When the strontium manganese oxide Sr₂Mn₂O₅ (Pbam, #55) (+0.75% biaxial strain in the (010) plane) is calculated with DFT (PBEsol) (remark: not the ground state), the maximum local spin moment is 3.443 μB, the strain energy is 0.907 meV atom⁻¹ and the average in-plane stress (tensile positive) is 1.644 GPa. In the lab, Sr2Mn2O5 (Pbam) shows an ordered moment of 3.44 μB (for Mn, at 20 K, by neutron diffraction, on a powder).

We ran rSCAN on B1 Ga1 P2 (P4̄m2, #115) and found that its formation energy per atom is -0.27 eV atom⁻¹.

We ran DFT-LDA on rubidium iron molybdate (RbFeMo₂O₈) (P3̄m1, #164) (-3% uniaxial strain along [1-100]) and found that its average volume per atom is 15.8 Å³ per atom.

We ran PET-OMAD-S (machine-learned potential) on titanium(IV) oxide (TiO₂) (P3₂21, #154) (+2.4% biaxial strain in the (11-20) plane) and found that its strain energy is 6.090 meV atom⁻¹ and its average in-plane stress (tensile positive) is 2.153 GPa.

We ran r2SCAN meta-GGA on L12 Pd₃Au and found that its lowest zone-centre optic mode frequency (negative when imaginary) is 121.6 cm⁻¹.

We ran PET-OMat-S (machine-learned potential) on the Ru-Rh-Ni-Al compound Ru₂RhNiAl₄ (R3̄m, #166) and found that its average volume per atom is 13.1 Å³ per atom.

We ran DFT (PBEsol) on tripotassium orthovanadate (K₃VO₄) (I4̄2m, #121) and found that its average volume per atom is 19.7 Å³ per atom. In the lab, it shows a volume of 17.82 Å³/atom (diffraction).

We ran PET-MAD-S 1.6 (machine-learned potential) on the aluminum gallium nitride AlGaN₂ (P3m1, #156) (remark: without LO-TO splitting) and found that its highest optical phonon frequency at Γ is 712 cm⁻¹.

We ran MACE-MPA-0 (machine-learned potential) on the Mn-Ag-Sn compound MnAg₂Sn (Fm3̄m, #225) and found that its formation energy per atom is 0.13 eV atom⁻¹.

We ran GFN1-xTB (tight binding) on Al1 As4 B3 (Imm2, #44) (remark: doubtful: it relaxed to a cell whose proportions differ from the given one's by over 8%) and found that its D(E) averaged from about 0.2 eV below to about 0.2 eV above E_F is 0.192 states/eV per atom.

We ran PBE+D3(BJ) on WMoS3Te (P3m1) (-3% biaxial strain in the (0001) plane) (remark: doubtful) and found that its orientationally averaged effective hole mass (harmonic average) is 1.261 m_e.

We ran HSE06 hybrid DFT on ScGaO3 (R32) (R32 order with 12% unlike pairs) and found that its theoretical E_g is 5.60 eV.